crystal	symmetry	system	method	result	measured
Pd3Zn	#123	-	DFT-LDA	ΔEf -0.34 eV per atom	-
NiAs-type MgS (20-23)	-	-	r2SCAN meta-GGA	surface formation energy 0.80 J m⁻²	-
YInN2	#156	-	r2SCAN meta-GGA	G 59 GPa; tensile modulus 155 GPa	-
ReB2-type WB2	#194	-	r2SCAN meta-GGA	cell volume per atom 9.5 Å^3/atom	WB2 (P6/mmm): volume 8.03 Å³/atom (diffraction)
Cu2SiTe3	#9	-	strained cells' levels (r2SCAN, without spin-orbit coupling)	hole deformation potential 2.5 eV	-
AgPb2IO6	#205	-	r2SCAN+U	calculated minimum direct band gap 1.83 eV	-
Li18ZnNi3Mn4(CO3)8F18	#2	-	r2SCAN meta-GGA	bulk modulus K 95 GPa	-
ScMo(BO3)2	#148	-	HSE06 hybrid DFT	calculated VBM–CBM gap 3.63 eV	-
K4Cu3Zn4Ge3As13	R3	-	r2SCAN meta-GGA	cell volume per atom 21.9 Å^3/atom	-
Cu5Zn4Al	#164	-	r2SCAN meta-GGA	calculated VBM–CBM gap 0.00 eV	-
YSi8O	#166	-	r2SCAN meta-GGA	cell volume per atom 19.3 Å^3/atom	-
Sr3Eu3Mg2Si4O16	P2/c	-	r2SCAN meta-GGA	density 5.28 g cm⁻³; formation energy ΔEcp relative to the most competing phases 1 meV per atom; cohesion energy 6.07 eV per atom	-
CsCl-type FeSi	-	-	r2SCAN meta-GGA	ΔEf -0.27 eV per atom	FeSi (P213): formation enthalpy -78 kJ/mol
MgAl2GeN4	#121	-	Boltzmann equation in r2SCAN	off-diagonal share of the lattice thermal conductivity at room temperature from r2SCAN Boltzmann transport 0.18 %; κph anisotropy ratio (max/min, 300 K, r2SCAN-BTE) 1.04; lowest directional κL at room temperature (r2SCAN) 90.0 W m⁻¹ K⁻¹; mean relative spectral width of the phonon modes at room temperature from Boltzmann transport theory at the r²SCAN level 0.25 %; average lattice thermal conductivity at room temperature from the Boltzmann transport equation with r2SCAN 92.38 W m⁻¹ K⁻¹	-
MgMnTeO6	P-31c	-	Boltzmann equation in r2SCAN	off-diagonal share of the lattice thermal conductivity at room temperature from r2SCAN Boltzmann transport 2.17 %; mean relative spectral width of the phonon modes at room temperature from Boltzmann transport theory at the r²SCAN level 1.00 %	-
Hg2Zn3Se5	P21	-	r2SCAN+rVV10	net spin moment 0.00 Bohr magnetons per atom	-
NiTi2O5	C2/c	-	HSE06, on the structure from r2SCAN	electronic part of the relative permittivity (εel) 5.30	-
Rb2ZrTe3	P21/c	-	r2SCAN meta-GGA	ΔEf -1.23 eV per atom	-
LaHfSi4C2N5	#36	-	r2SCAN meta-GGA	density 5.79 g cm⁻³; formation energy ΔEcp relative to the most competing phases 22 meV per atom; cohesion energy 6.46 eV per atom	-
Pb3W2O9	R-3m	-	r2SCANh	calculated minimum direct band gap 3.74 eV; calculated electronic band gap Eg with SOC included 3.55 eV; density 10.28 g cm⁻³; formation energy ΔEcp relative to the most competing phases 67 meV per atom	-
NiPdSi (20-21)	#189	no spin	r2SCAN meta-GGA	vacuum work function 4.80 eV	-
Hg2SiSe4	#121	-	r2SCAN+rVV10	ΔEf -0.35 eV per atom	-
Cd2GeSiP4	I-4	carriers: holes	PBEsol, with HSE06's band energies	μh (best axis, full matrix elements) 450 cm²/(V s); in-plane hole mobility (ab plane of a tetragonal, trigonal or hexagonal crystal) 260 cm²/(V s); c-axis hole mobility (tetragonal, trigonal or hexagonal crystal) 450 cm²/(V s); product of the hole mobility and the 3/2 power of the relative DOS effective mass 94 cm²/(V s); hole momentum relaxation time 85 fs; p-type Seebeck coefficient magnitude predicted by that model for 10¹⁸ carriers/cm³ 350 μV/K	-
SnGeSe2	#160	temperature: 900, bands: hse06, carriers: electrons, doping: 19	strained cells' stresses (r2SCAN)	input longitudinal modulus for the AMSET calculation 40 GPa	-